Crystal & Space group & System & experiment & Method & Remark & Result \\
\hline
As4Se3 & R-3m & at 4.5 GPa & - & sX-LDA & - & calculated bandgap 0.00 eV \\
SrZnO2 & P3121 & - & - & r2SCAN & without LO-TO splitting & top zone-centre optical mode 642 1/cm \\
LaPO$_{4}$ (lanthanum phosphate) & I4$_{1}$/a & - & LaPO4 (P21/c): highest zone-centre phonon = 1092 cm⁻¹ (powder, 295 K, infrared absorption) & SevenNet-l3i5 (machine-learned potential) & without LO-TO splitting & top zone-centre optical mode 963 1/cm \\
Cd4HgSeTe4 & R3m & - & - & r²SCANh & - & calculated smallest direct gap 0.867 eV \\
Rh2O3(II)-type indium oxide & - & under uniaxial strain of +1.5% in the [010] direction & unstrained In2O3 (R-3c): volume = 12.61 Å³/atom (diffraction) & CHGNet 0.3.0 (machine-learned potential) & - & cell volume per atom 12.9 Å³/atom \\
GaB$_{3}$N$_{2}$P$_{2}$ & Imm2 & - & - & r²SCAN+D3(BJ) & - & calculated bandgap 1.23 eV \\
ZrVAs & I4/mmm & - & - & PBEsol & - & density of states N(E) averaged over approximately E$_{F}$ ± 0.2 eV 0.660 states/eV per atom; isotropic shear modulus μ (Hill approximation) 72.79 GPa; modulus of elasticity (Hill average) 190.9 GPa; C11 210.4 GPa; C12 155.3 GPa; C13 128.3 GPa \\
HfTiNbZn & P4mm & - & - & WC & - & formation energy -0.13 eV per atom \\